Q: What does DFT-PBE give for ordered BaZr0.5Ti0.5O3 in Fm-3m, cubic?
A: The computed Eg^dir is 2.378 eV.

Task: estimate the DFT-r2SCAN result for SSiSr3 in P3m1, trigonal (external pressure of 4 GPa).
Answer: computed Eg^dir 0.789 eV

Task: estimate the r²SCAN+D3(BJ) result for MgO6Sn5 in P4mm, tetragonal (biaxially strained by -1.2% in the (001) plane).
Answer: computed Eg^dir 1.740 eV

Task: estimate the HSE06@PBE result for InGaO3 in R3c.
Answer: computed Eg^dir 3.346 eV
Experiment gives InGaO3 (β-Ga2O3 type, C2/m) a band gap of 3.3 eV (approximate).

Task: estimate the r²SCAN+rVV10 result for In2N3Sc in Cmc21, orthorhombic (uniaxial [001] strain of -0.5%).
Answer: computed Eg^dir 1.981 eV

Task: estimate the B3PW91 result for ordered Ge0.75Si0.25 in P-4m2, tetragonal.
Answer: computed Eg^dir 1.464 eV

Task: estimate the r²SCAN+rVV10 result for BiSb3Se2Te4 in Cm, monoclinic (uniaxial [010] strain of +0.75%) (remark: doubtful: the gap is so narrow that the bands may be crossed or inverted).
Answer: computed Eg^dir 0.085 eV

Task: estimate the HSE03 result for N6Sc5Y in P2/m, monoclinic.
Answer: computed Eg^dir 0.685 eV

Task: estimate the HSE06@PBE result for PbSi4C7 in P-6 (+0.75% uniaxial strain along [1-100]).
Answer: computed Eg^dir 0.707 eV

Q: What does DFT-PBEsol give for HgSe5TeZn5 in P3m1, trigonal (remark: doubtful: the gap is so narrow that the bands may be crossed or inverted)?
A: The computed Eg^dir is 0.049 eV.

Q: What does PBEsol0 give for InO3Sc in R3c, rhombohedral (external pressure of 20 GPa)?
A: The computed Eg^dir is 5.638 eV.

Q: What does DFT-HSE06 give for ordered CdTe0.75Se0.25 in P-43m, cubic ((111) in-plane biaxial strain of +1%, no out-of-plane cell relaxation)?
A: The computed Eg^dir is 0.962 eV.

Q: What does HSE06@PBE give for Ca3PCl3 in Pm-3m (+3.6% shear strain between [110] and [001])?
A: The computed Eg^dir is 2.752 eV.

Q: What does PBE+D3(BJ) give for AlGa2Sb3 in P3m1, trigonal?
A: The computed Eg^dir is 0.351 eV.

Task: estimate the HSE06@PBE result for In3O6Y in R3, rhombohedral (lattice parameters set to BiIn3O6 values).
Answer: computed Eg^dir 3.308 eV

Task: estimate the mBJ result for InGaAlSb3 in Cm.
Answer: computed Eg^dir 0.427 eV

Task: estimate the DFT-r2SCAN result for ordered Hg0.5Zn0.5Te in R3m, rhombohedral (sheared by +1.5% between the [1-100] and [0001] axes).
Answer: computed Eg^dir 0.248 eV

Q: What does GW (G₀W₀@PBE) give for w-BN in P63mc (+1.5% biaxial strain in the (0001) plane, other dimensions held)?
A: The computed Eg^dir is 10.02 eV.
Experimentally, BN (hexagonal (layered), P63/mmc) has a smallest direct gap of 6.42 eV (film, 300 K, photocurrent excitation spectroscopy).

Q: What does GW (G₀W₀@PBEsol) give for marcasite FeS2 (remark: doubtful: the step to a band edge, which was taken from another method's bands, may not hold here)?
A: The computed Eg^dir is 1.154 eV.

Task: estimate the optB88-vdW result for ordered Sr0.5Ca0.5TiO3 in I-42m, tetragonal (biaxially strained by -4.5% in the (001) plane).
Answer: computed Eg^dir 2.395 eV

Q: What does DFT-HSE06 give for In2N3Y in P-3m1, trigonal (lattice parameters set to YSc2N3 values)?
A: The computed Eg^dir is 2.286 eV.

Task: estimate the GW (G₀W₀@PBE) result for rock salt PbS.
Answer: computed Eg^dir 0.846 eV
Experiment gives it a smallest direct gap of 0.41 eV (rocksalt, 300 K, direct).

Task: estimate the HSE06@PBE result for Ge3N8Zr3 in R3, rhombohedral (biaxially strained by -2% in the (0001) plane).
Answer: computed Eg^dir 3.650 eV

Q: What does vdW-DF2 give for beta-quartz O2Si (sheared by +3.6% between the [0001] and [11-20] axes)?
A: The computed Eg^dir is 5.645 eV.
Experimentally, unstrained O2Si (P42/mnm) has an optical gap of 8.75 eV (single crystal, 290 K, optical absorption threshold).

Task: estimate the PBE+D3(BJ) result for ordered AlAs0.75Sb0.25 in R3m, rhombohedral.
Answer: computed Eg^dir 0.779 eV

Task: estimate the HSE06@PBE result for ordered Sn0.5Ge0.25Si0.25O2 in P2/m, monoclinic.
Answer: computed Eg^dir 3.304 eV

Q: What does revPBE give for rock-salt SnTe in Fm-3m (remark: doubtful: the gap is so narrow that the bands may be crossed or inverted)?
A: The computed Eg^dir is 0.140 eV.
When it is measured, the band gap is 0.3 eV (0 K).

Task: estimate the GLLB-SC result for a sheet of HSnPO3.
Answer: computed Eg^dir 6.625 eV

Q: What does HSE06@PBE give for tetragonal perovskite KNbO3 (biaxially strained by -1.6% in the (001) plane)?
A: The computed Eg^dir is 4.499 eV.

Q: What does DFT-HSE06 give for A-type Lu2O3 in P-3m1 (on the lattice of Y2O3)?
A: The computed Eg^dir is 5.355 eV.
Experiment gives unstrained Lu2O3 (Ia-3) a band gap of 5.5 eV (optical edge).

Q: What does PBEsol0 give for AlBN2 in P-6m2, hexagonal (external pressure of 1 GPa)?
A: The computed Eg^dir is 4.144 eV.

Q: What does DFT (LDA) give for ordered In1.5Al0.5O3 in R3, rhombohedral?
A: The computed Eg^dir is 1.587 eV.